Simulation summary

sulfur (I4/mmm) (3 GPa) was studied in optB88-vdW, where its volume equals 20.6 Å³/atom. In experiments on S (Fddd) at ambient pressure, the volume is 25.32 Å³/atom (diffraction).